At the PBEsol level, willemite-type zinc germanate (-1% uniaxial strain along [0001]) shows a volume of 13.2 Å³ per atom. Experimentally, unstrained Zn2GeO4 (R-3) has a volume of 13.41 Å³/atom (diffraction).
According to HSE06, TaTi2SiC4 (P3m1) (-3% biaxial strain in the (10-10) plane) has a volume of 12.2 Å³ per atom.
According to EAM (force field), sigma-Ta2Al (P42/mnm) has a volume of 18.1 Å³ per atom.
According to SCAN, B1 strontium oxide has a volume of 17.2 Å³ per atom. Experimentally, SrO (Fm-3m) has a volume of 17.19 Å³/atom (298 K, diffraction).
At the PBEsol level, Cu3Au-type TiPt3 (-3% uniaxial strain along [110]) shows a volume of 14.6 Å³ per atom. When unstrained TiPt3 (Pm-3m) is measured, the volume is 14.80 Å³/atom (diffraction).
According to vdW-DF2, Sr2LaNbO6 (C2/m) has a volume of 16.1 Å³ per atom.
At the PET-OMAD-S (machine-learned potential) level, Hf5MoC6 (C2/m) shows a volume of 11.8 Å³ per atom.
At the PET-OMat-S (machine-learned potential) level, L12 PuPd3 (remark: not the ground state) shows a volume of 17.8 Å³ per atom. Experiment gives it a volume of 17.29 Å³/atom (diffraction).
At the PBEsol level, Mn3Pt (P-4m2) (+1.5% biaxial strain in the (100) plane) shows a volume of 12.8 Å³ per atom. Measurements on unstrained Mn3Pt (Pm-3m) find a volume of 14.08 Å³/atom (diffraction).
At the r2SCAN+rVV10 level, In2O3 (indium(III) oxide) (Cmc21) (-1.5% biaxial strain in the (001) plane) shows a volume of 18.2 Å³ per atom. Experiment gives unstrained In2O3 (R-3c) a volume of 12.61 Å³/atom (diffraction).
According to PET-OMAD-S (machine-learned potential), ReSnTeS2Se (Cm) has a volume of 23.6 Å³ per atom.
At the PBEsol level, Sc2In2AlN5 (R3m) (at 20 GPa) shows a volume of 10.3 Å³ per atom.